At the HSE06+D3(BJ) level, a sheet of Hf2Se8SnV (P2/m, monoclinic) (1 layer) (remark: not the ground state; doubtful: the cells may differ in a second way, such as a distortion that only some of them made, so their differences needn't come from the stated change) shows a theoretical VBM–CBM gap of 0.5 eV.
At the DFT-r2SCAN level, AlGa2InSe6 (110) (C2/c, monoclinic) (8.4 Å film) shows a theoretical VBM–CBM gap of 1.7 eV.
At the GW (G0W0@r2SCAN) level, CaGeMg (100) (Pnma, orthorhombic) (11.1 Å film) (remark: doubtful: the k-points may have missed a band edge, or a crossing of bands) shows a theoretical VBM–CBM gap of 0.5 eV.
At the HSE03 level, Ga3NPSb (100) (Imm2, orthorhombic) (3.7 Å film) shows a theoretical VBM–CBM gap of 0.0 eV.
According to HSE06+D3(BJ), HgS (Pnma, orthorhombic) has a theoretical VBM–CBM gap of 2.5 eV. As measured, HgS (P3221) has a band gap of 2.0 eV.
According to DFT-r2SCAN, Ag2SrTe2 (11-20) (P-3m1, trigonal) (11.6 Å film) has a theoretical VBM–CBM gap of 1.6 eV.
At the r2SCAN+rVV10 level, a sheet of Zr2Sn3S7Se3 (Cm) (1 layer) shows a theoretical VBM–CBM gap of 1.2 eV.
According to DFT (LDA), CaCl2SSr (P2/m, monoclinic) has a theoretical VBM–CBM gap of 3.3 eV.
At the HSEsol+SOC level, the (010) surface of VAu (P21/m) (8.2 Å film) shows a theoretical VBM–CBM gap of 0.0 eV.
According to WC, a (0001) film of AsGa2P (about 13 Å thick, with Al for the outermost Ga) has a theoretical VBM–CBM gap of 0.0 eV.
According to HISS, Ag2Au2Sn (Cm) has a theoretical VBM–CBM gap of 0.0 eV.
At the DFT-HSE06 level, Mg2Ni2Sc3 (110) (Cmmm, orthorhombic) (3.6 Å film) shows a theoretical VBM–CBM gap of 0.0 eV.
According to optPBE-vdW, AcNaPo2 (10-10) (R-3m, rhombohedral) (8.3 Å film) has a theoretical VBM–CBM gap of 1.1 eV.
At the WC level, Cs2PbCl2IBr (Fmm2) shows a theoretical VBM–CBM gap of 2.4 eV.
According to DFT-HSE06, Ni2Sn3 (P63/mmc, hexagonal) has a theoretical VBM–CBM gap of 0.0 eV.
At the DFT-HSE06 level, F5InTi (010) (Imm2, orthorhombic) (8.9 Å film) shows a theoretical VBM–CBM gap of 2.6 eV.